First-principles data

Compound; Symmetry; System; expt.; Functional; Remark; Result
Cd2ZnS2Te; P3m1; -; -; Stillinger-Weber (force field); -; incompressibility 68 GPa
MgCd3SeSTe2; Cm; -; -; r2SCAN meta-GGA; -; heat of formation -0.82 eV/atom
SrY4Ag5; P4/mmm; -; -; HSE06 hybrid DFT; -; volume 25.3 Å3/atom
Zr2TiVS8; P-3m1; at 4 GPa; -; LDA (VWN)+U; -; net magnetization 0.08 μB/atom
Eu2Zn7Al; P-4m2; -; -; r2SCAN meta-GGA; -; largest local spin magnetic moment μ_spin 6.838 μB
SnSi6C3Ge4; R3m; -; -; PET-MAD-S 1.6 (machine-learned potential); -; volume 17.1 Å3/atom
TaNbSe; Imma; -; -; HSE06+D3(BJ); doubtful: it includes the strain energy of another functional's geometry; relative energy taking the P4mm atomic ordering with 54% unlike-species pairs as zero 2.924 meV per atom
HfZrTiVS8; P2/m; constrained to the HfZrTiSnS8 lattice; -; r2SCAN+rVV10; -; "average DOS within approximately ±0.4 eV of the Fermi level 0.265 states/eV per atom; spin polarisation in the vicinity of the Fermi level 69.65 %; largest local spin magnetic moment μ_spin 1.306 μB"
LiRhSe2; P-3m1; at 4 GPa; -; r2SCAN meta-GGA; -; volume 17.1 Å3/atom
TaMn2P2; I4/mmm; -; -; optPBE-vdW; -; volume 12.8 Å3/atom
Cd2BiSbO6; R-3; -; -; GW (G₀W₀@r2SCAN); -; calculated energy band gap 2.88 eV
α-SrSiO3; -; -1.5% (010) biaxial strain; -; PBE0; -; calculated direct gap Eg,dir 7.263 eV
Y4CGa2; I4/mmm; -; -; vdW-DF-cx; -; heat of formation -0.52 eV/atom
La2ScGaO6; C2/m; -; -; DFT (PBEsol); -; conduction-band effective mass 1.05 m_e
Ag2GeS3; Cmc21; -; volume 22.06 Å³/atom (diffraction); DFT (PBEsol); -; volume 21.6 Å3/atom
Co4Cu3; I4/mmm; uniaxial strain ∥ [100]: -3%; -; DFT (PBEsol); -; net magnetization 0.85 μB/atom
Li2CdSiSe4; I-42m; -; -; r2SCAN meta-GGA; doubtful; hole effective mass (harmonic mean over directions) 1.266 m_e
2H-GaAs; -; +5.4% [0001]/[1-100] shear strain; -; r2SCAN+D4; -; "median ħω of optical transitions 4.197 eV; E_strained − E_unstrained 7.787 meV per atom; shear stress 2.072 GPa"
CaLaPt2Si4; Amm2; constrained to the CaLaNi2Si4 lattice; -; PET-OMat-S (machine-learned potential); -; incompressibility 164 GPa
orthorhombic LaTaO4; -; uniaxial strain ∥ [100]: -1.5%; -; DFT (PBEsol); doubtful; conduction-band effective mass 1.22 m_e
HgCdSTe; R3m; -; -; rev-vdW-DF2; without LO-TO splitting; highest-frequency Γ mode without LO–TO splitting 246 cm-1
W2Ta3Ni; P4/mmm; +4.5% [001]/[100] shear strain; -; rev-vdW-DF2; -; average DOS within approximately ±0.2 eV of the Fermi level 0.948 states/eV per atom
In8As7Sb; R3; uniaxial strain ∥ [11-20]: +3%; -; MS-B86bl; -; "E_strained − E_unstrained 4.661 meV per atom; axial stress under uniaxial loading (tensile positive) 1.897 GPa"
MnBiO4; I41/amd; ↑↑ spin arrangement; -; DFT (PBEsol); -; net magnetization 0.33 μB/atom
L10 CoPt; -; -; net moment 1.2 μB/atom; SOGGA; -; net magnetization 1.08 μB/atom
LaMnNP; P4/nmm; -1.5% (001) biaxial strain; -; DFT (PBEsol); -; net magnetization 0.40 μB/atom
La2P; I4/mmm; -; -; r2SCAN meta-GGA; -; average DOS within approximately ±0.2 eV of the Fermi level 1.185 states/eV per atom
CaSc2O4; Pnma; +4.5% uniaxial strain along [010], other dimensions held; -; PBE0; -; calculated direct gap Eg,dir 5.941 eV
CdSn2O2Br2; C2/m; -; -; HSE06 hybrid DFT; -; calculated direct gap Eg,dir 2.865 eV
MgLa2MoO6; R-3; -; -; SCAN; -; "average DOS within approximately ±0.2 eV of the Fermi level 0.448 states/eV per atom; spin polarisation in the vicinity of the Fermi level 100 %; largest local spin magnetic moment μ_spin 1.599 μB"
Co3Au2AgPb2; Amm2; -; -; PET-OMat-S (machine-learned potential); -; volume 18.9 Å3/atom
BaRhIrSn2; I-4m2; -; -; PET-OMAD-S (machine-learned potential); -; frequency of the lowest Γ-point optical mode (negative values denote imaginary frequencies) 72.57 cm-1